At the r2SCAN+U level, Cu5FeAl2Cr2O10 [C2/m] shows a computed band gap of 1.30 eV.
At the HSE06 level, Cu3PS4 [Pmn2_1] shows a computed band gap of 2.25 eV.
According to r2SCAN+rVV10, ScNbOSe2 [R-3m] has a computed band gap of 0.00 eV.
According to r2SCAN, BiSnSbO6 [P312] has a computed band gap of 2.78 eV. As measured, BiSnSbO6 (cubic pyrochlore, Fd-3m) has a band gap of 2.83 eV (powder, UV-vis diffuse reflectance).
According to r2SCAN, AlSi3N5 [P2_1/c] has a computed band gap of 5.02 eV.
According to DD-RSH-CAM with spin-orbit coupling, ordered Ga0.5Al0.5Te [Cmc2_1] has a computed band gap of 2.57 eV.
At the r2SCAN level, Ba2Zn3Se5 [I4/mmm] shows a computed band gap of 0.00 eV.
According to r2SCAN, NbV2C [Cmcm] has a computed band gap of 0.00 eV.
At the HSE06 level, Rb2HfIrO6 [Fm-3m] shows a computed band gap of 0.84 eV.
At the r2SCAN+rVV10 level, Rb2(NH2)Cl [P2_1/m] shows a computed band gap of 2.92 eV.
At the r2SCAN+U level, Pt2CrTiO6 [Cmmm] shows a computed band gap of 0.00 eV.
At the HSE06 level, Na4NbO5 [C2/c] shows a computed band gap of 1.91 eV.
At the HSE06 level, LiSnPS [Pca21] shows a computed band gap of 2.70 eV.
At the HSE06 level, CuScS2 [P3m1] shows a computed band gap of 2.00 eV. Measurements on it find a band gap of 2.05 eV (powder, diffuse reflection spectroscopy).
At the r2SCAN level, CsK2LiGe2Si2 [P212121] shows a computed band gap of 1.73 eV.
At the r2SCAN+U level, V12Si5O24 [C2] shows a computed band gap of 0.38 eV.
According to r2SCAN+rVV10, RhZrSbSe5 [C2/m] has a computed band gap of 0.65 eV.
According to HSE06, NaAg2F6 [C2/c] has a computed band gap of 1.27 eV.
According to HSE06, rocksaline MgMoN2 has a computed band gap of 1.24 eV.
According to r2SCAN, Hf4CoPd5Sn4 [P-42m] has a computed band gap of 0.00 eV.
At the DD-r2SCANH with spin-orbit coupling level, Ag2SeO4 [Fddd] shows a computed band gap of 3.60 eV.
At the HSE06 level, Cr3Mo3N5 [Cm] shows a computed band gap of 0.00 eV.
According to HSE06, SrMgF4 [Cmc21] has a computed band gap of 9.12 eV.
According to r2SCAN, Au2GeMoO6 [P-1] has a computed band gap of 1.12 eV.